First-principles data

Formula & Space group & System & lab value & Method & Result \\
\hline
Be3(BO3)(CO3)(OH) & P21 & - & - & hybrid DFT (HSE06) & calculated direct gap E_g^dir 7.19 eV; density 1.93 g/cc; formation energy ΔE_cp relative to the most competing phases 27 meV per atom \\
orthorhombic TlAuS2 & Cmcm & - & - & hybrid DFT (HSE06) & calculated direct gap E_g^dir 1.46 eV; calculated electronic band gap E_g with SOC included 0.87 eV \\
BaCu2S2 & I41/amd & - & BaCu2S2 (α, Pnma): band gap = 2.3 eV & hybrid DFT (HSE06) & calculated direct gap E_g^dir 2.71 eV \\
monoclinic AsSe2 & C2 & - & - & hybrid DFT (HSE06) & calculated direct gap E_g^dir 1.76 eV \\
trigonal AgAlTi2O6 & P-3m1 & - & - & DFT (r2SCAN) & calculated direct gap E_g^dir 2.44 eV \\
CuSi2N3 & Cmc21 & - & - & hybrid DFT (HSE06) & calculated direct gap E_g^dir 3.76 eV \\
monoclinic ordered GeSe0.5S0.5 & P2_1/c & - & GeSe0.5S0.5 (alloy, Pnma): smallest direct gap = 1.38 eV (polarised absorption and photoreflectance), band gap = 1.28 eV (optical absorption) & hybrid DFT (HSE06) & calculated direct gap E_g^dir 0.86 eV; calculated electronic band gap E_g with SOC included 0.85 eV \\
monoclinic Sr2YGaO5 & C2/m & no spin & - & r2SCAN+U & calculated direct gap E_g^dir 3.65 eV \\
monoclinic B3N3I2 & Cm & - & - & hybrid DFT (HSE06) & calculated direct gap E_g^dir 1.90 eV \\
triclinic RbK7SrMgW4ReO20(AsO4) & P1 & no spin & - & hybrid DFT (HSE06) & calculated direct gap E_g^dir 4.20 eV; density 3.94 g/cc \\
monoclinic MgGa2GeO6 & C2/c & - & - & DFT (r2SCAN) & calculated direct gap E_g^dir 3.02 eV \\
orpiment (arsenic trisulfide) & - & - & As2S3 (phase not stated): smallest direct gap = 2.9 eV (single crystal, 10 K, strong direct-transition edge, optical absorption) & hybrid DFT (HSE06) & calculated direct gap E_g^dir 2.94 eV \\
orthorhombic CuGe2O5 & Pmma & - & - & r2SCAN+rVV10 & calculated direct gap E_g^dir 1.80 eV \\
tetragonal silver bromide (AgBr) & P-42_1m & - & AgBr (Fm-3m): band gap = 2.5 eV (powder, UV-vis diffuse reflectance); AgBr (phase not stated): smallest direct gap = 4.44 eV (4.2 K, exciton peak plus binding energy, optical absorption) & hybrid DFT (HSE06) & calculated direct gap E_g^dir 2.27 eV; calculated electronic band gap E_g with SOC included 1.95 eV \\
monoclinic AgZnGaSe3 & Cm & - & - & hybrid DFT (HSE06) & calculated direct gap E_g^dir 1.18 eV \\
MgMo2Se7 & P21 & - & - & r2SCAN+rVV10 & calculated direct gap E_g^dir 0.41 eV \\
rhombohedral Be4AlO4N & R-3m & - & - & r2SCANh & calculated direct gap E_g^dir 7.09 eV; density 3.25 g/cc; formation energy ΔE_cp relative to the most competing phases 77 meV per atom \\
monoclinic rhodium oxyhydroxide (RhO(OH)) & P2_1/m & no spin & - & r2SCAN+rVV10 & calculated direct gap E_g^dir 1.83 eV \\
orthorhombic BaMgS2 & Fdd2 & - & - & r2SCANh & calculated direct gap E_g^dir 4.13 eV; density 3.44 g/cc \\
rhombohedral bismuth chromite (BiCrO3) & R3c & - & - & hybrid DFT (HSE06) & calculated direct gap E_g^dir 3.70 eV \\
NaSrSb & Pnma & - & - & hybrid DFT (HSE06) & calculated direct gap E_g^dir 1.76 eV \\
NiSnO3 & Cmcm & - & - & r2SCAN+U & calculated direct gap E_g^dir 2.05 eV \\
trigonal Au3SeF & P3m1 & - & - & r2SCAN+rVV10 & calculated direct gap E_g^dir 1.20 eV \\
rhombohedral PaSc3OsPt3Sb4 & R3m & - & - & DFT (r2SCAN) & calculated direct gap E_g^dir 0.34 eV \\
monoclinic zinc phosphorus trisulfide (Zn2P2S6) & C2/m & - & - & hybrid DFT (HSE06) & calculated direct gap E_g^dir 3.57 eV \\
trigonal Co2FeNb3Te6 & P31m & - & - & r2SCAN+rVV10 & calculated direct gap E_g^dir 0.32 eV; calculated electronic band gap E_g with SOC included 0.15 eV \\
orthorhombic perovskite strontium molybdate(IV) & Imma & - & - & hybrid DFT (HSE06) & calculated direct gap E_g^dir 0.89 eV \\
HfMo2O5 & P-1 & - & - & DFT (r2SCAN) & calculated direct gap E_g^dir 1.12 eV \\
Ba2La4Al3Ti2WO18 & P-3 & - & - & hybrid DFT (HSE06) & calculated direct gap E_g^dir 1.33 eV; density 6.95 g/cc; formation energy ΔE_cp relative to the most competing phases 71 meV per atom \\
trigonal BiRu3O9 & P3c1 & - & - & hybrid DFT (HSE06) & calculated direct gap E_g^dir 1.40 eV \\
orthorhombic lanthanum phosphate (LaPO4) & Pnma & no spin & LaPO4 (P21/c): band gap = 8.7 eV & r2SCAN+rVV10 & calculated direct gap E_g^dir 5.54 eV \\
cubic lithium borocarbide (LiBC) & F-43m & - & - & hybrid DFT (HSE06) & calculated direct gap E_g^dir 4.95 eV \\